BaV₂CoO₈ [P3̄] by GGA-PBEsol => total magnetic moment per atom 0.08 Bohr magnetons per atom
moncheite (platinum ditelluride), Ge at the Pt position (Ge_Pt), substitution level 1/9 by r²SCAN => ΔE_sub 1.34 eV
MgLa₃Pt₂AuIn₂ [Amm2], Hg at the In position (Hg_In), substitution level 1/8 by PET-OMAD-S (machine-learned potential) => ΔE_sub 0.05 eV
TiMoC₂ [R3̄m], vanadium at the Mo position, substitution level 1/7 by r²SCAN => unit-cell parameter a 3.047 angstrom, lattice parameter c 15.10 angstrom, average of the 6 shortest interatomic distances from the doping site 2.128 angstrom, relative change in volume per atom -0.929 %
Ga4AlP4As [I-4m2], neutral Al-on-As antisite, 50-atom cell by r²SCAN => mean radial shift ⟨Δr⟩ of the defect's first neighbours (negative if inward) 0.044 angstrom, maximum host-atom displacement Δr_max 0.125 angstrom
Nb₂TaVGe₄Sb₄ [I4mm] by GGA-PBEsol => cell volume per atom 18.3 Å³ per atom
BaNi₂P₂O₈ [R3̄] by BEEF-vdW (remark: not the ground state) => largest local magnetic moment (spin contribution) 1.602 μB; vs measured: ordered moment = 2 μB (for Ni, 4.2 K, neutron diffraction)
NaO₂Cl [C2/c], (100) facet, 14.5-Å-thick slab by GGA-PBEsol => EA 2.67 eV
Ga₅AlN₃Sb₃ [Cm] by HSE => calculated bandgap energy 0.40 eV
Mn₂Fe₂Pt₄Ni₅ [Cm] by r²SCAN => cell volume per atom 12.9 Å³ per atom
Fe₇B₃ [P6₃mc], P at the B position (P_B), substitution level 1/12 by r²SCAN => mean density of states in a window of roughly ±0.4 eV centred on EF 0.535 states/eV per atom, DOS spin polarization near EF -37.30 %, M_tot per cell 60.51 μB, largest local magnetic moment (spin contribution) 2.436 μB
ordered AgZnAl₀.₅Ga₀.₅Se₃ [P1] by GGA-PBEsol (remark: doubtful: the gap is so narrow that the bands may be inverted) => effective mass of electrons 0.07 m_e
ordered MgS₀.₅Te₀.₅ [R3m], (112̄0) facet, 6.4-Å-thick slab by mTASK => EA 1.55 eV
Ba₂Pd₄ZnAs₃ [P4̄m2], neutral antisite Zn on the As sublattice (Zn_As) (5-fold site), 30-atom simulation cell by OFR2 => mean density of states in a window of roughly ±0.4 eV centred on EF 0.457 states/eV per atom
CaCr₂B₆ [Immm] by HSE => calculated bandgap energy 0.00 eV
WVO₄ [I4₁md], (110) facet, 4.7-Å-thick slab by GGA-PBEsol => total magnetic moment per atom 0.17 Bohr magnetons per atom
Cs₄HF₃ [Pm3̄m], Cl at the F position (Cl_F), substitution level 1/12 by vdW-DF3-opt1 => ΔE_sub 1.64 eV
HfRhAl [Pnma] by PET-OMAD-S (machine-learned potential) => incompressibility 150 GPa
HfNbN₂ [P6̄m2], Bi at the Nb position (Bi_Nb) (site 1 of 2), substitution level 1/12 by r2SCAN+SOC => mean density of states in a window of roughly ±0.4 eV centred on EF 0.285 states/eV per atom
Ba2AuP [Fm-3m], (110) surface, 13.8 Å film by LDA => EA 2.93 eV
tetragonal BaTiO3 [P4mm], Sr substituting for Ba, 25% Sr by r2SCAN+SOC => calculated widest DOS gap near the Fermi level EF 2.242 eV, calculated occupied-unoccupied gap 2.242 eV; vs measured: undoped BaTiO3 (P4mm): band gap = 3.3 eV
Rh₂Co, (0001) film, slab thickness ca. 13 Å, Miller indices {111} in the underlying cubic lattice, Ir substitution at the outermost Rh positions by GGA-PBEsol => mean distance to the closest neighbouring atom 2.543 angstrom, height difference Δz between the highest and lowest atoms 10.43 angstrom, substituent–host NN distance in the slab 2.673 angstrom
Lu₂Si₂O₇ (lutetium pyrosilicate) [P2₁/c], (010) facet, 5.3-Å-thick slab by HISS => calculated bandgap energy 5.94 eV; vs measured: bulk Lu2Si2O7 (C2/m): optical gap = 7.15 eV (10 K, exciton peak in synchrotron VUV luminescence excitation)
H₂CuSeO₅ [P1̄], neutral H vacancy (V_H) (site 2 of 2), 36-atom supercell, elemental reference states by GGA-PBEsol (remark: doubtful) => formation energy 2.36 eV